Relaxed structures from a DFT study of interstitial Zn in C (Fd-3m)

They can include metastable forms and reference structures, such as a clean host or a free molecule. Learned potentials proposed many of the starting structures, and made any amorphous part.

A periodic cell (C128Zn, charge +2), relaxed in r2SCAN with forces of up to 0.23 eV/Å left:
129
Lattice="7.1195 -7.1195 0 7.1195 0 7.1195 0 -7.1195 7.1195" pbc="T T T"
C 3.116 -2.226 1.334
C 1.337 -0.448 1.335
C 6.684 -5.788 1.351
C 4.894 -3.997 1.35
C 7.563 -8.453 2.226
C 5.784 -6.676 2.234
C 4.004 -4.896 2.233
C 2.227 -3.117 2.226
C 6.675 -7.564 3.116
C 4.896 -5.786 3.12
C 8.439 -5.787 3.106
C 3.118 -4.006 3.116
C 6.673 -4.007 3.117
C 1.337 -2.225 3.112
C 4.893 -2.241 3.107
C 3.059 -0.501 3.06
C 7.584 -10.214 4.002
C 9.325 -8.473 4.003
C 5.784 -8.447 4.004
C 4.005 -6.674 4.006
C 7.556 -6.676 4.005
C 2.233 -4.894 4.005
C 5.782 -4.896 4.006
C 4.003 -3.123 4.006
C 6.684 -9.329 4.892
C 4.896 -7.561 4.894
C 8.439 -7.575 4.893
C 3.12 -5.785 4.895
C 6.671 -5.785 4.894
C 10.085 -5.788 4.894
C 1.352 -3.996 4.893
C 4.895 -4.01 4.895
C 8.439 -3.996 4.896
C 3.105 -2.242 4.894
C 6.684 -2.241 4.898
C 4.891 -0.598 4.903
C 7.604 -11.999 5.8
C 5.797 -10.196 5.797
C 9.344 -10.236 5.786
C 7.561 -8.454 5.786
C 11.106 -8.496 5.802
C 4.004 -8.447 5.784
C 2.233 -6.675 5.785
C 5.782 -6.673 5.783
C 9.303 -6.691 5.8
C 4.005 -4.896 5.784
C 7.555 -4.895 5.785
C 5.783 -3.123 5.786
C 6.676 -11.124 6.676
C 4.894 -9.33 6.682
C 8.454 -9.345 6.674
C 3.118 -7.564 6.673
C 6.672 -7.563 6.673
C 10.231 -7.568 6.678
C 1.352 -5.787 6.684
C 4.895 -5.785 6.67
C 8.439 -5.784 6.684
C 3.117 -4.007 6.673
C 6.675 -4.006 6.673
C 10.184 -3.955 6.726
C 4.897 -2.242 6.685
C 8.457 -2.226 6.676
C 6.733 -0.503 6.734
C 12.018 -5.794 6.823
C 7.583 -13.797 7.584
C 5.797 -12.003 7.603
C 9.344 -12.013 7.563
C 4.002 -10.219 7.58
C 7.564 -10.232 7.567
C 11.12 -10.236 7.563
C 2.227 -8.454 7.563
C 5.784 -8.453 7.563
C 9.339 -8.458 7.569
C 12.905 -8.475 7.585
C 4.003 -6.675 7.556
C 7.561 -6.676 7.563
C 11.108 -6.692 7.605
C 5.783 -4.894 7.556
C 9.327 -4.895 7.581
C 7.564 -3.117 7.562
C 4.893 -7.573 8.439
C 3.106 -5.786 8.438
C 6.684 -5.782 8.438
C 4.897 -3.994 8.437
C 8.454 -11.126 8.454
C 6.673 -9.344 8.455
C 10.235 -9.345 8.455
C 8.453 -7.563 8.456
C 12.017 -7.575 8.472
C 10.226 -5.784 8.47
C 8.457 -4.003 8.453
C 6.68 -2.225 8.454
C 9.325 -13.796 9.326
C 7.561 -12.013 9.346
C 11.107 -11.997 9.303
C 5.784 -10.236 9.346
C 9.338 -10.232 9.342
C 12.906 -10.214 9.324
C 4.002 -8.472 9.327
C 7.563 -8.456 9.344
C 11.12 -8.453 9.346
C 5.796 -6.687 9.305
C 9.344 -6.676 9.347
C 7.583 -4.892 9.325
C 4.894 -5.777 10.078
C 10.231 -11.122 10.232
C 8.453 -9.344 10.236
C 12.017 -9.328 10.224
C 6.674 -7.564 10.235
C 10.236 -7.563 10.237
C 8.471 -5.782 10.226
C 6.735 -3.945 10.175
C 10.996 -13.907 11.015
C 13.02 -11.885 11.005
C 9.304 -12 11.11
C 7.561 -10.236 11.123
C 11.108 -10.195 11.108
C 5.796 -8.493 11.113
C 9.344 -8.453 11.123
C 7.602 -6.687 11.112
Zn 12.029 -12.911 12.001
C 12.019 -10.976 12.005
C 10.226 -9.329 12.015
C 8.47 -7.573 12.017
C 6.828 -5.78 12.016
C 9.327 -10.219 12.905
C 7.582 -8.473 12.907
C 13.013 -13.911 13.036
C 11.01 -11.911 13.013

A periodic cell (C128Zn), relaxed in r2SCAN with forces of up to 0.32 eV/Å left:
129
Lattice="7.1195 -7.1195 0 7.1195 0 7.1195 0 -7.1195 7.1195" pbc="T T T"
C 4.901 -4.021 1.327
C 3.124 -2.231 1.334
C 6.72 -5.784 1.379
C 1.361 -0.454 1.35
C 7.572 -8.463 2.234
C 5.796 -6.687 2.245
C 4.011 -4.902 2.22
C 2.23 -3.121 2.225
C 6.68 -7.571 3.124
C 4.901 -5.79 3.116
C 8.432 -5.779 3.087
C 3.122 -4.012 3.111
C 6.674 -4.008 3.107
C 1.341 -2.232 3.12
C 4.901 -2.241 3.103
C 3.109 -0.464 3.097
C 7.567 -10.236 4.007
C 5.782 -8.454 4.001
C 9.344 -8.459 4.006
C 4.007 -6.675 4.001
C 7.562 -6.674 4
C 2.231 -4.899 4
C 5.785 -4.898 4.001
C 4.008 -3.123 4.001
C 10.06 -5.686 4.842
C 6.672 -9.344 4.893
C 4.895 -7.563 4.892
C 8.453 -7.562 4.893
C 3.12 -5.788 4.891
C 6.674 -5.784 4.892
C 1.346 -4.006 4.893
C 4.898 -4.01 4.891
C 8.415 -3.977 4.88
C 3.117 -2.235 4.893
C 6.683 -2.235 4.894
C 4.925 -0.547 4.897
C 7.587 -12.019 5.788
C 5.76 -10.219 5.779
C 9.346 -10.237 5.781
C 7.562 -8.454 5.778
C 11.129 -8.478 5.788
C 3.997 -8.445 5.778
C 2.231 -6.677 5.783
C 5.784 -6.675 5.779
C 9.323 -6.652 5.778
C 4.006 -4.897 5.781
C 7.553 -4.887 5.778
C 5.785 -3.122 5.783
C 6.663 -11.143 6.668
C 4.886 -9.339 6.674
C 8.455 -9.344 6.666
C 3.118 -7.564 6.673
C 6.675 -7.564 6.668
C 10.254 -7.55 6.667
C 1.352 -5.794 6.682
C 4.897 -5.787 6.669
C 8.447 -5.775 6.674
C 3.117 -4.008 6.671
C 6.675 -4.007 6.673
C 10.15 -3.922 6.691
C 4.905 -2.242 6.683
C 8.442 -2.209 6.677
C 6.774 -0.543 6.727
C 12.275 -6.036 6.99
C 7.557 -10.239 7.549
C 9.348 -8.447 7.548
C 7.607 -13.815 7.596
C 5.84 -12.053 7.627
C 9.346 -12.016 7.561
C 3.999 -10.238 7.563
C 11.124 -10.238 7.561
C 2.229 -8.458 7.567
C 5.781 -8.456 7.555
C 12.923 -8.497 7.594
C 4.005 -6.676 7.559
C 7.564 -6.671 7.556
C 11.164 -6.728 7.625
C 5.784 -4.896 7.558
C 9.344 -4.889 7.562
C 7.567 -3.12 7.567
C 8.45 -11.124 8.443
C 6.672 -9.348 8.443
C 10.236 -9.339 8.443
C 4.897 -7.57 8.443
C 8.459 -7.561 8.442
C 3.115 -5.786 8.445
C 6.68 -5.786 8.444
C 10.253 -5.789 8.444
C 4.896 -4.005 8.447
C 12.013 -7.61 8.498
C 8.459 -4.012 8.455
C 6.683 -2.249 8.469
C 9.345 -13.794 9.343
C 7.573 -12.019 9.349
C 11.112 -12.005 9.321
C 5.782 -10.245 9.331
C 9.333 -10.224 9.318
C 12.903 -10.237 9.343
C 4.006 -8.465 9.335
C 7.565 -8.455 9.33
C 11.127 -8.464 9.348
C 5.792 -6.683 9.321
C 9.354 -6.672 9.33
C 7.573 -4.898 9.336
C 10.214 -11.104 10.2
C 8.449 -9.339 10.224
C 12.008 -9.322 10.209
C 6.68 -7.57 10.225
C 10.237 -7.562 10.226
C 4.898 -5.789 10.172
C 8.47 -5.79 10.223
C 6.692 -4 10.219
C 11.106 -13.831 11.049
C 9.264 -11.991 11.056
C 12.931 -11.994 11.059
C 7.546 -10.228 11.115
C 11.102 -10.157 11.059
C 5.798 -8.485 11.11
C 9.337 -8.439 11.114
C 7.591 -6.688 11.111
C 11.926 -10.963 11.956
C 10.209 -9.305 12.002
C 8.464 -7.572 12.013
C 6.772 -5.814 12.02
Zn 11.888 -12.805 12.475
C 10.718 -11.618 12.66
C 9.288 -10.178 12.921
C 7.593 -8.485 12.915
C 13.073 -13.956 13.047

A periodic cell (C128Zn, charge -2), relaxed in r2SCAN with forces of up to 0.16 eV/Å left:
129
Lattice="7.1195 -7.1195 0 7.1195 0 7.1195 0 -7.1195 7.1195" pbc="T T T"
C 4.908 -3.995 1.336
C 3.12 -2.248 1.31
C 6.726 -5.767 1.384
C 1.361 -0.443 1.353
C 7.566 -8.458 2.23
C 5.803 -6.672 2.245
C 4.014 -4.893 2.221
C 2.22 -3.121 2.223
C 3.082 -0.502 3.02
C 6.684 -7.562 3.125
C 4.904 -5.783 3.117
C 8.458 -5.775 3.107
C 3.118 -4.016 3.108
C 6.682 -4 3.109
C 4.916 -2.278 3.06
C 1.325 -2.234 3.119
C 7.557 -10.242 4.01
C 5.785 -8.452 4.006
C 9.331 -8.459 3.989
C 4.009 -6.67 4.002
C 7.57 -6.666 4.003
C 2.227 -4.895 4.004
C 5.788 -4.891 4.001
C 4.004 -3.136 3.985
C 4.782 -0.749 4.605
C 6.672 -9.344 4.898
C 4.897 -7.561 4.893
C 8.461 -7.546 4.889
C 3.119 -5.783 4.894
C 6.674 -5.776 4.892
C 1.349 -3.996 4.902
C 4.897 -4.007 4.886
C 8.408 -3.954 4.874
C 3.093 -2.256 4.882
C 6.682 -2.225 4.882
C 9.952 -5.5 5.014
C 11.118 -8.507 5.715
C 7.604 -11.986 5.791
C 5.771 -10.23 5.787
C 9.341 -10.238 5.772
C 4.001 -8.447 5.779
C 7.571 -8.444 5.775
C 2.232 -6.67 5.787
C 5.787 -6.67 5.779
C 9.294 -6.609 5.794
C 4.009 -4.893 5.78
C 7.544 -4.876 5.783
C 5.784 -3.111 5.774
C 10.261 -7.536 6.646
C 6.69 -11.106 6.685
C 4.892 -9.342 6.67
C 8.47 -9.33 6.663
C 3.118 -7.562 6.672
C 6.679 -7.559 6.668
C 1.363 -5.779 6.688
C 4.897 -5.784 6.67
C 8.423 -5.772 6.695
C 3.121 -4.001 6.669
C 6.665 -3.997 6.672
C 10.179 -3.917 6.708
C 4.902 -2.221 6.655
C 8.434 -2.199 6.672
C 6.759 -0.476 6.73
C 12.295 -5.88 6.957
C 5.788 -8.455 7.547
C 9.367 -8.43 7.542
C 7.619 -13.81 7.609
C 5.844 -11.975 7.648
C 9.36 -12.011 7.567
C 3.997 -10.227 7.567
C 7.58 -10.216 7.555
C 11.132 -10.228 7.554
C 2.225 -8.455 7.563
C 12.917 -8.464 7.568
C 4.007 -6.677 7.556
C 7.558 -6.662 7.566
C 11.187 -6.675 7.611
C 5.783 -4.894 7.562
C 9.335 -4.878 7.576
C 7.557 -3.111 7.568
C 6.685 -9.34 8.443
C 10.247 -9.331 8.44
C 4.901 -7.579 8.427
C 8.469 -7.553 8.44
C 6.683 -5.791 8.444
C 8.467 -11.115 8.452
C 12.028 -7.583 8.483
C 3.121 -5.79 8.454
C 10.254 -5.776 8.452
C 4.892 -4.008 8.454
C 8.444 -4.008 8.467
C 6.671 -2.235 8.463
C 9.341 -13.803 9.337
C 11.124 -12.027 9.342
C 5.786 -10.254 9.317
C 9.353 -10.22 9.328
C 3.989 -8.503 9.285
C 11.134 -8.453 9.347
C 7.58 -8.444 9.33
C 5.812 -6.682 9.307
C 9.353 -6.666 9.338
C 7.59 -12.011 9.364
C 12.898 -10.242 9.352
C 7.555 -4.901 9.353
C 10.228 -11.114 10.22
C 8.458 -9.334 10.225
C 12.01 -9.333 10.227
C 6.692 -7.573 10.225
C 10.24 -7.557 10.231
C 4.904 -5.848 10.173
C 8.455 -5.788 10.238
C 6.658 -4.02 10.252
C 4.117 -6.963 10.815
C 9.268 -11.956 11.088
C 12.884 -12.032 11.145
C 7.545 -10.21 11.121
C 11.117 -10.197 11.098
C 5.82 -8.542 11.062
C 9.341 -8.438 11.12
C 7.567 -6.674 11.138
C 11.957 -11.068 12.005
C 10.221 -9.318 12.01
C 8.456 -7.56 12.018
C 6.738 -5.768 12.076
Zn 11.594 -13.35 12.427
C 10.848 -11.728 12.803
C 9.298 -10.178 12.917
C 7.566 -8.456 12.909
C 13.201 -13.665 13.191

A periodic cell (C128Zn, charge -2, net moment 2 μB), relaxed in r2SCAN with forces of up to 0.23 eV/Å left:
129
Lattice="7.1195 -7.1195 0 7.1195 0 7.1195 0 -7.1195 7.1195" pbc="T T T"
C 4.908 -3.997 1.339
C 3.119 -2.244 1.309
C 6.726 -5.767 1.385
C 1.36 -0.441 1.355
C 7.566 -8.457 2.229
C 5.801 -6.672 2.244
C 4.012 -4.894 2.221
C 2.221 -3.12 2.221
C 3.078 -0.496 3.021
C 6.682 -7.563 3.123
C 4.903 -5.783 3.115
C 8.455 -5.771 3.112
C 3.117 -4.016 3.108
C 6.68 -3.999 3.111
C 4.917 -2.277 3.062
C 1.325 -2.233 3.117
C 7.558 -10.239 4.008
C 5.785 -8.452 4.005
C 9.331 -8.459 3.991
C 4.008 -6.669 4.002
C 7.567 -6.667 4.004
C 2.226 -4.893 4.004
C 5.787 -4.891 4.003
C 4.002 -3.135 3.985
C 4.756 -0.77 4.595
C 6.673 -9.344 4.898
C 4.897 -7.56 4.893
C 8.458 -7.548 4.889
C 3.119 -5.782 4.894
C 6.674 -5.776 4.894
C 1.349 -3.994 4.901
C 4.897 -4.005 4.886
C 8.409 -3.956 4.874
C 3.087 -2.26 4.885
C 6.682 -2.222 4.882
C 9.965 -5.53 5.004
C 11.106 -8.511 5.717
C 7.606 -11.98 5.788
C 5.775 -10.231 5.786
C 9.337 -10.239 5.772
C 4.003 -8.448 5.779
C 7.57 -8.445 5.776
C 2.232 -6.668 5.787
C 5.786 -6.669 5.78
C 9.296 -6.613 5.793
C 4.008 -4.891 5.78
C 7.545 -4.876 5.784
C 5.783 -3.108 5.774
C 6.689 -11.107 6.685
C 4.894 -9.342 6.669
C 8.467 -9.332 6.666
C 3.119 -7.561 6.671
C 6.679 -7.559 6.669
C 10.257 -7.543 6.653
C 1.362 -5.777 6.686
C 4.896 -5.782 6.671
C 8.423 -5.775 6.697
C 3.121 -4 6.67
C 6.665 -3.996 6.672
C 10.188 -3.915 6.697
C 4.898 -2.217 6.655
C 8.436 -2.2 6.67
C 6.763 -0.464 6.727
C 12.28 -5.879 6.959
C 5.788 -8.455 7.549
C 9.361 -8.435 7.546
C 7.619 -13.81 7.608
C 9.359 -12.009 7.566
C 3.997 -10.225 7.564
C 7.578 -10.217 7.557
C 11.131 -10.226 7.554
C 2.225 -8.451 7.564
C 12.916 -8.46 7.564
C 4.008 -6.676 7.558
C 7.558 -6.662 7.567
C 11.181 -6.68 7.611
C 5.783 -4.892 7.563
C 9.338 -4.878 7.572
C 7.558 -3.109 7.566
C 5.839 -11.977 7.652
C 6.684 -9.341 8.444
C 10.244 -9.332 8.442
C 4.902 -7.578 8.429
C 8.466 -7.555 8.443
C 6.684 -5.79 8.444
C 8.466 -11.115 8.453
C 12.026 -7.586 8.484
C 3.12 -5.787 8.453
C 10.252 -5.778 8.451
C 4.893 -4.007 8.455
C 8.447 -4.007 8.463
C 6.671 -2.232 8.459
C 9.339 -13.798 9.338
C 11.125 -12.027 9.344
C 5.786 -10.255 9.316
C 9.353 -10.221 9.331
C 12.9 -10.239 9.35
C 3.991 -8.501 9.287
C 11.134 -8.455 9.348
C 7.578 -8.445 9.332
C 5.815 -6.68 9.307
C 9.351 -6.664 9.338
C 7.589 -12.01 9.364
C 7.557 -4.897 9.351
C 10.227 -11.116 10.224
C 8.458 -9.334 10.226
C 12.01 -9.334 10.227
C 6.691 -7.572 10.227
C 10.239 -7.557 10.23
C 4.914 -5.841 10.173
C 8.454 -5.786 10.239
C 6.663 -4.016 10.247
C 4.122 -6.958 10.811
C 9.265 -11.959 11.1
C 12.891 -12.03 11.139
C 7.546 -10.209 11.124
C 11.119 -10.198 11.098
C 5.817 -8.54 11.066
C 9.341 -8.438 11.12
C 7.563 -6.672 11.137
C 11.965 -11.073 12.003
C 10.223 -9.319 12.009
C 8.455 -7.557 12.017
C 6.736 -5.763 12.077
Zn 11.596 -13.382 12.432
C 10.88 -11.739 12.805
C 9.301 -10.18 12.915
C 7.566 -8.451 12.911
C 13.215 -13.646 13.186

A periodic cell (C128Zn, charge -4), relaxed in r2SCAN with forces of up to 0.16 eV/Å left:
129
Lattice="7.1195 -7.1195 0 7.1195 0 7.1195 0 -7.1195 7.1195" pbc="T T T"
C 4.912 -4.003 1.332
C 3.122 -2.252 1.305
C 6.723 -5.765 1.387
C 1.365 -0.439 1.358
C 7.569 -8.457 2.229
C 5.801 -6.671 2.245
C 4.015 -4.897 2.216
C 2.222 -3.121 2.22
C 3.105 -0.491 3.021
C 6.684 -7.562 3.124
C 4.905 -5.783 3.115
C 8.46 -5.772 3.112
C 3.119 -4.017 3.107
C 6.682 -3.999 3.108
C 4.916 -2.275 3.064
C 1.33 -2.231 3.119
C 7.561 -10.238 4.004
C 5.785 -8.453 4.003
C 9.333 -8.454 3.994
C 4.009 -6.67 4.002
C 7.571 -6.666 4.005
C 2.227 -4.892 4.003
C 5.787 -4.892 4.002
C 4.004 -3.134 3.983
C 4.759 -0.762 4.612
C 6.672 -9.345 4.899
C 4.897 -7.562 4.893
C 8.463 -7.547 4.893
C 3.119 -5.783 4.894
C 6.674 -5.776 4.896
C 1.349 -3.994 4.9
C 4.897 -4.004 4.886
C 8.407 -3.958 4.872
C 3.091 -2.255 4.888
C 6.679 -2.221 4.88
C 9.928 -5.497 5.032
C 11.112 -8.5 5.722
C 7.602 -11.983 5.785
C 5.774 -10.235 5.782
C 9.336 -10.238 5.771
C 4.001 -8.448 5.779
C 7.569 -8.444 5.776
C 2.233 -6.667 5.788
C 5.786 -6.669 5.779
C 9.3 -6.614 5.796
C 4.009 -4.892 5.781
C 7.542 -4.876 5.785
C 5.781 -3.107 5.773
C 6.685 -11.108 6.682
C 4.891 -9.346 6.667
C 8.463 -9.335 6.668
C 3.119 -7.562 6.672
C 6.679 -7.558 6.669
C 10.251 -7.547 6.658
C 1.363 -5.778 6.685
C 4.897 -5.782 6.671
C 8.423 -5.778 6.698
C 3.119 -4 6.669
C 6.664 -3.997 6.671
C 10.185 -3.909 6.686
C 4.897 -2.22 6.657
C 8.428 -2.195 6.668
C 6.768 -0.461 6.723
C 12.31 -5.923 6.982
C 5.787 -8.455 7.546
C 9.356 -8.44 7.547
C 7.617 -13.811 7.606
C 9.36 -12.012 7.565
C 3.993 -10.23 7.56
C 7.575 -10.22 7.555
C 11.132 -10.227 7.554
C 2.223 -8.454 7.564
C 12.913 -8.465 7.562
C 4.007 -6.677 7.559
C 7.557 -6.662 7.57
C 11.185 -6.683 7.605
C 5.786 -4.893 7.563
C 9.34 -4.882 7.572
C 7.558 -3.108 7.566
C 5.839 -11.999 7.653
C 6.683 -9.343 8.443
C 10.242 -9.335 8.442
C 4.901 -7.579 8.431
C 8.464 -7.56 8.444
C 6.688 -5.791 8.444
C 10.253 -5.782 8.448
C 8.467 -11.117 8.454
C 12.02 -7.589 8.482
C 3.124 -5.789 8.456
C 4.892 -4.008 8.457
C 8.449 -4.009 8.462
C 6.671 -2.232 8.458
C 9.347 -13.801 9.342
C 11.129 -12.025 9.345
C 5.783 -10.258 9.312
C 9.352 -10.224 9.33
C 12.903 -10.24 9.348
C 3.99 -8.498 9.287
C 11.133 -8.46 9.347
C 7.576 -8.445 9.333
C 5.815 -6.674 9.31
C 9.353 -6.665 9.337
C 7.562 -4.895 9.348
C 7.597 -12.013 9.367
C 10.23 -11.118 10.219
C 8.456 -9.335 10.227
C 12.011 -9.334 10.223
C 6.693 -7.569 10.228
C 10.24 -7.56 10.229
C 4.912 -5.841 10.184
C 8.457 -5.787 10.238
C 6.67 -4.014 10.244
C 4.147 -6.956 10.804
C 9.258 -11.959 11.103
C 12.894 -12.023 11.137
C 7.54 -10.205 11.126
C 11.125 -10.199 11.095
C 5.802 -8.543 11.071
C 9.341 -8.437 11.12
C 7.565 -6.672 11.134
C 11.96 -11.076 12
C 10.223 -9.317 12.01
C 8.454 -7.556 12.017
C 6.729 -5.768 12.069
Zn 11.574 -13.346 12.452
C 10.835 -11.698 12.763
C 9.303 -10.175 12.918
C 7.564 -8.452 12.91
C 13.22 -13.649 13.183

A periodic cell (C128Zn, charge -3, net moment 1 μB), relaxed in r2SCAN with forces of up to 0.19 eV/Å left:
129
Lattice="7.1195 -7.1195 0 7.1195 0 7.1195 0 -7.1195 7.1195" pbc="T T T"
C 4.909 -4 1.335
C 3.121 -2.25 1.307
C 6.726 -5.765 1.384
C 1.363 -0.441 1.355
C 7.568 -8.457 2.229
C 5.802 -6.672 2.244
C 4.013 -4.895 2.22
C 2.222 -3.12 2.221
C 3.097 -0.496 3.018
C 6.684 -7.561 3.125
C 4.904 -5.784 3.115
C 8.46 -5.774 3.11
C 3.118 -4.016 3.109
C 6.681 -4 3.108
C 4.917 -2.277 3.062
C 1.328 -2.232 3.119
C 7.559 -10.24 4.007
C 5.786 -8.452 4.005
C 9.334 -8.456 3.99
C 4.009 -6.67 4.002
C 7.572 -6.666 4.004
C 2.226 -4.894 4.003
C 5.787 -4.891 4.002
C 4.004 -3.134 3.985
C 4.767 -0.761 4.606
C 6.673 -9.344 4.899
C 4.897 -7.561 4.893
C 8.463 -7.548 4.89
C 3.119 -5.783 4.894
C 6.674 -5.776 4.894
C 1.35 -3.994 4.901
C 4.897 -4.005 4.886
C 8.407 -3.957 4.871
C 3.091 -2.255 4.886
C 6.681 -2.224 4.88
C 9.938 -5.498 5.03
C 11.117 -8.503 5.718
C 7.603 -11.984 5.786
C 5.772 -10.232 5.785
C 9.339 -10.238 5.772
C 4.002 -8.448 5.779
C 7.571 -8.444 5.775
C 2.232 -6.669 5.787
C 5.787 -6.669 5.779
C 9.296 -6.612 5.796
C 4.009 -4.893 5.78
C 7.543 -4.877 5.784
C 5.782 -3.108 5.774
C 6.687 -11.109 6.684
C 4.893 -9.343 6.668
C 8.467 -9.332 6.665
C 3.119 -7.561 6.671
C 6.679 -7.559 6.669
C 10.255 -7.542 6.652
C 1.362 -5.779 6.686
C 4.897 -5.783 6.671
C 8.423 -5.776 6.697
C 3.121 -4.001 6.67
C 6.665 -3.997 6.671
C 10.184 -3.913 6.698
C 4.899 -2.22 6.656
C 8.433 -2.198 6.668
C 6.763 -0.466 6.723
C 12.296 -5.895 6.963
C 5.787 -8.454 7.548
C 9.361 -8.434 7.546
C 7.618 -13.812 7.607
C 9.36 -12.012 7.566
C 3.996 -10.228 7.564
C 7.578 -10.218 7.555
C 11.133 -10.227 7.555
C 2.224 -8.454 7.563
C 12.916 -8.462 7.564
C 4.008 -6.677 7.558
C 7.557 -6.662 7.568
C 11.185 -6.679 7.608
C 5.784 -4.893 7.563
C 9.338 -4.878 7.573
C 7.558 -3.11 7.566
C 5.84 -11.986 7.65
C 6.684 -9.341 8.443
C 10.244 -9.333 8.442
C 4.901 -7.578 8.43
C 8.466 -7.556 8.442
C 6.686 -5.79 8.444
C 10.254 -5.778 8.449
C 8.467 -11.116 8.453
C 12.024 -7.586 8.482
C 3.123 -5.789 8.455
C 4.892 -4.008 8.457
C 8.447 -4.007 8.464
C 6.671 -2.232 8.46
C 9.345 -13.803 9.339
C 11.126 -12.027 9.345
C 5.784 -10.256 9.314
C 9.353 -10.222 9.33
C 12.901 -10.24 9.35
C 3.989 -8.5 9.286
C 11.134 -8.457 9.348
C 7.577 -8.445 9.332
C 5.814 -6.677 9.31
C 9.352 -6.664 9.337
C 7.593 -12.013 9.365
C 7.558 -4.898 9.35
C 10.228 -11.118 10.222
C 8.457 -9.334 10.226
C 12.01 -9.334 10.226
C 6.691 -7.573 10.228
C 10.239 -7.557 10.23
C 4.907 -5.845 10.18
C 8.454 -5.787 10.238
C 6.664 -4.016 10.249
C 4.138 -6.962 10.803
C 9.263 -11.959 11.098
C 12.889 -12.027 11.14
C 7.542 -10.208 11.123
C 11.12 -10.199 11.098
C 5.809 -8.545 11.067
C 9.341 -8.438 11.121
C 7.563 -6.672 11.136
C 11.96 -11.073 12.003
C 10.222 -9.318 12.01
C 8.453 -7.558 12.016
C 6.732 -5.766 12.072
Zn 11.578 -13.355 12.438
C 10.848 -11.719 12.789
C 9.299 -10.178 12.917
C 7.565 -8.454 12.909
C 13.211 -13.651 13.185

A periodic cell (C128Zn, charge -1, net moment 1 μB), relaxed in r2SCAN with forces of up to 0.33 eV/Å left:
129
Lattice="7.1195 -7.1195 0 7.1195 0 7.1195 0 -7.1195 7.1195" pbc="T T T"
C 4.901 -4.02 1.315
C 3.128 -2.23 1.334
C 6.711 -5.781 1.359
C 1.362 -0.444 1.355
C 7.575 -8.457 2.238
C 5.798 -6.681 2.235
C 4.014 -4.899 2.216
C 2.228 -3.113 2.232
C 6.684 -7.563 3.124
C 4.903 -5.787 3.112
C 8.446 -5.771 3.098
C 3.124 -4.011 3.111
C 6.677 -4.006 3.101
C 4.915 -2.258 3.088
C 1.345 -2.223 3.129
C 3.146 -0.485 3.086
C 7.567 -10.236 4.012
C 5.786 -8.454 4.004
C 9.36 -8.444 4.01
C 4.01 -6.674 4
C 7.568 -6.664 4.003
C 2.233 -4.898 4.001
C 5.787 -4.896 3.997
C 4.014 -3.127 3.994
C 4.996 -0.603 4.824
C 6.675 -9.344 4.898
C 4.899 -7.562 4.893
C 8.463 -7.54 4.895
C 3.123 -5.787 4.892
C 6.671 -5.777 4.894
C 1.346 -4.008 4.895
C 4.902 -4.009 4.89
C 8.386 -3.942 4.868
C 3.127 -2.234 4.887
C 6.7 -2.245 4.884
C 9.829 -5.423 5.052
C 7.582 -12.021 5.785
C 5.765 -10.234 5.78
C 9.355 -10.237 5.778
C 11.153 -8.485 5.765
C 4.001 -8.446 5.78
C 7.57 -8.446 5.778
C 2.234 -6.676 5.784
C 5.787 -6.673 5.78
C 9.273 -6.602 5.809
C 4.012 -4.897 5.781
C 7.535 -4.874 5.786
C 5.791 -3.12 5.782
C 6.672 -11.138 6.663
C 4.89 -9.342 6.672
C 8.464 -9.342 6.661
C 3.121 -7.562 6.676
C 6.679 -7.561 6.671
C 10.259 -7.544 6.657
C 1.354 -5.79 6.68
C 4.9 -5.786 6.674
C 8.412 -5.771 6.71
C 3.125 -4.009 6.673
C 6.667 -4 6.679
C 10.149 -3.88 6.746
C 4.91 -2.239 6.677
C 8.437 -2.195 6.682
C 6.761 -0.51 6.702
C 12.242 -5.977 6.873
C 7.568 -10.239 7.546
C 5.787 -8.459 7.55
C 9.359 -8.446 7.542
C 7.602 -13.809 7.587
C 5.827 -12.045 7.584
C 9.356 -12.019 7.565
C 3.994 -10.217 7.579
C 11.133 -10.241 7.564
C 2.229 -8.45 7.573
C 12.925 -8.481 7.581
C 4.012 -6.678 7.561
C 7.557 -6.665 7.57
C 11.178 -6.712 7.602
C 5.787 -4.897 7.566
C 9.331 -4.875 7.587
C 7.562 -3.113 7.575
C 8.46 -11.125 8.442
C 6.684 -9.351 8.436
C 10.244 -9.339 8.44
C 4.908 -7.574 8.437
C 8.469 -7.56 8.438
C 6.692 -5.792 8.444
C 10.256 -5.783 8.445
C 12.022 -7.598 8.485
C 3.126 -5.792 8.458
C 4.899 -4.014 8.46
C 8.45 -4.005 8.476
C 6.683 -2.24 8.472
C 7.574 -12.02 9.342
C 11.129 -12.029 9.346
C 5.787 -10.255 9.319
C 9.349 -10.226 9.32
C 4.005 -8.486 9.314
C 7.585 -8.459 9.322
C 11.134 -8.462 9.345
C 5.828 -6.68 9.301
C 9.359 -6.671 9.33
C 9.362 -13.795 9.359
C 12.903 -10.242 9.355
C 7.565 -4.898 9.351
C 10.222 -11.114 10.211
C 8.46 -9.34 10.22
C 12.01 -9.332 10.221
C 6.708 -7.583 10.212
C 10.243 -7.562 10.225
C 4.943 -5.841 10.173
C 8.469 -5.79 10.227
C 6.678 -4.012 10.247
C 4.205 -6.911 10.904
C 12.901 -12.03 11.12
C 9.231 -11.937 11.061
C 7.541 -10.214 11.113
C 11.113 -10.185 11.082
C 5.851 -8.533 11.097
C 9.345 -8.44 11.114
C 7.588 -6.684 11.114
C 11.945 -11.036 11.988
C 10.217 -9.309 12.007
C 8.466 -7.567 12.01
C 6.725 -5.812 12.025
Zn 11.455 -13.099 12.401
C 10.725 -11.591 12.758
C 9.282 -10.157 12.925
C 7.59 -8.474 12.91
C 13.067 -13.9 12.979
